Q: What does r²SCAN give for a Mg-for-In substitution (site 2 of 3) in In₃PAs₂ (#4) (sublattice concentration 1/12)?
A: The theoretical widest gap near the Fermi level is 0.573 eV and the theoretical gap between filled and empty levels is 0.000 eV.
Measurements on undoped In3PAs2 (alloy, F-43m) find a band gap of 0.7 eV (0 K, transmission edge and photoluminescence).

Task: estimate the DD-RSH-CAM result for Hg substituting for Zn in BaZnP2O7 (P-1) (1 in 4).
Answer: theoretical widest gap near the Fermi level 7.800 eV and theoretical gap between filled and empty levels 7.800 eV

Task: estimate the GGA-PBEsol result for Ti₂Pd₂InBi (#122) (remark: doubtful).
Answer: mean electron mass 0.86 electron masses

Q: What does r²SCAN give for Ca₄MgIn₃ (#166)?
A: The density of states within about 0.4 eV of the Fermi level is 0.470 states/eV per atom, the shear modulus (Hill average) is 22.77 GPa, the Young's modulus (Hill average) is 56.20 GPa, the elastic constant C11 is 77.54 GPa, the elastic constant C12 is 19.35 GPa and the elastic constant C13 is 8.83 GPa.

Q: What does MS0 give for VWAl(112̄0) surface (#156) (4.3 Å thick film)?
A: The density of states within about 0.2 eV of the Fermi level is 0.936 states/eV per atom.

Task: estimate the MS2 result for a neutral Co monovacancy in YCo₂P₂ (#164) (30-atom supercell, referenced to the pure elements) (remark: doubtful: it includes the strain energy of another functional's geometry).
Answer: defect formation energy 1.4 eV

Task: estimate the r2SCAN+rVV10 result for a sheet of SrGe2P2 (R-3m) (2 layers).
Answer: ionization potential 4.1 eV

Task: estimate the r2SCAN+rVV10 result for a 2D form of ScTeI (#59) (2 ML).
Answer: ionization potential 5.5 eV

Q: What does r²SCAN give for a neutral B interstitial in Zr₃TiMoC₅ (#8) (30-atom supercell, referenced to the pure elements) (remark: doubtful: it includes the strain energy of another functional's geometry)?
A: The defect formation energy is 1.5 eV.

Task: estimate the HSE result for CsAlH₂(1 0 0) surface (#63) (14.8 Å thick film).
Answer: ionization potential 2.4 eV

Q: What does HSE give for Hf5ScAu8 (Amm2)?
A: The volume is 19 Å³ per atom.

Task: estimate the BLYP result for Sr₂Cu₃O₅ (#65).
Answer: density of states within about 0.2 eV of the Fermi level 0.315 states/eV per atom